Q: What does PBE0 give for a neutral O interstitial defect in GeSb₂S₄ [R3m] (calculated in a cell of 28 atoms)?
A: The calculated widest DOS gap near the Fermi level EF is 1.437 eV and the calculated E_gap (HOMO-LUMO) is 1.437 eV.

Task: estimate the HSE06@PBE result for an In-for-Ga substitution in zincblende GaP (1 in every 16 substituted).
Answer: calculated widest DOS gap near the Fermi level EF 2.258 eV and calculated E_gap (HOMO-LUMO) 2.258 eV
Experimentally, GaP (F-43m) has a band gap of 2.2 eV (p-type).

Task: estimate the DFT (PBE) result for Pd substituting for Ti (site 1 of 2) in ZrTi3O8 [Cmmm] (1 in 6) (remark: doubtful).
Answer: calculated widest DOS gap near the Fermi level EF 0.726 eV

Task: estimate the hybrid DFT (HSE06) result for W₄S₃Se₅ [P3m1].
Answer: calculated widest DOS gap near the Fermi level EF 1.309 eV and calculated E_gap (HOMO-LUMO) 1.309 eV

Q: What does revPBE give for Se substituting for F in KAuF4 [I4/mcm] (1 in 16)?
A: The calculated widest DOS gap near the Fermi level EF is 0.507 eV and the calculated E_gap (HOMO-LUMO) is 0.277 eV.

Q: What does HSE06@PBE give for Hf₃ZrO₈ [Pmm2]?
A: The calculated widest DOS gap near the Fermi level EF is 6.418 eV and the calculated E_gap (HOMO-LUMO) is 6.418 eV.

Q: What does DFT (PBEsol) give for a neutral vacant N site (site 2 of 4) in InGa₃N₄ [P3m1] (calculated in a cell of 32 atoms)?
A: The calculated widest DOS gap near the Fermi level EF is 0.965 eV and the calculated E_gap (HOMO-LUMO) is 0.000 eV.
In the lab, In0.25Ga0.75N (alloy, wurtzite, P63mc) shows a band gap of 2.71 eV (film, spectroscopic ellipsometry).

Task: estimate the DFT (r2SCAN) result for an Ag-for-Hg substitution in Hg₂ZnTe₃ [C2] (1 in every 8 substituted).
Answer: calculated widest DOS gap near the Fermi level EF 0.394 eV and calculated E_gap (HOMO-LUMO) 0.000 eV